VO2(B) (C2/m) by r²SCAN+U -> ΔEf -2.5 eV per atom [observed: VO2 (P21/c): formation enthalpy -172 kcal/mol, or -2.486 eV/atom (298 K)]
Mn2Ni2H (010) surface (Cmce) by r2SCAN meta-GGA -> surface formation energy 1.4 J m-2
La3Au5Si2 (P21/m) by r2SCAN meta-GGA -> net magnetic moment μ 0.0 μB per atom
CuInSn2SiN4 (Pm) by r²SCAN+rVV10 -> net magnetic moment μ 0.0 μB per atom
BaMo4Sb12 (Im-3), double counting: fixed, kelvin: 600 by PBEsol+DMFT at 600 K with a fixed double counting -> magnetic-ion PDOS normalized to the total DOS at the poorer DMFT gap edge (0 when the gap is absent or determined by a wide band) 0.00 %
SiSe (Pnma) by r²SCAN+rVV10 -> calculated density 4.06 g cm⁻³, energy above the convex hull of competing phases 404 meV atom⁻¹, cohesive energy 3.73 eV per atom
MnCoIr2 (P4/mmm) by r2SCAN meta-GGA -> cell volume per atom 13 Å³/atom
Mn3Al2C (P4_132) by DFT (PBEsol) -> calculated density 5.94 g cm⁻³, N(EF) 0.55 per eV per atom
α-AgAlO2 by HSE06 hybrid DFT -> theoretical direct band gap 4.15 eV, theoretical SOC-corrected band gap 2.79 eV [observed: band gap 3.2 eV (3-layer polytype, powder, diffuse reflectance)]
ZrNb2O5 (P6_3mc) by r2SCAN meta-GGA -> calculated density 6.89 g cm⁻³, energy above the convex hull of competing phases 259 meV atom⁻¹, cohesive energy 6.86 eV per atom
CuBi (Cmcm) by optB86b-vdW -> net magnetic moment μ 0.0 μB per atom
MnF4 (I4_1md) by r²SCAN+U -> incompressibility 51 GPa
VCrAl (P-3m1) by r2SCAN meta-GGA -> calculated density 5.06 g cm⁻³, cohesive energy 4.12 eV per atom, N(EF) 0.34 per eV per atom
CsK2P (Fm-3m) by LAK -> cell volume per atom 33 Å³/atom
Mg4Se3S (R3m) by HSE06 hybrid DFT -> theoretical direct band gap 3.69 eV
CrSnF7 (C222_1) by r²SCAN+U+rVV10 -> maximum local moment m_max 2.39 μB, magnetization 0.00 T, energy gain of the FM state over the most stable alternative spin configuration -4 meV per magnetic atom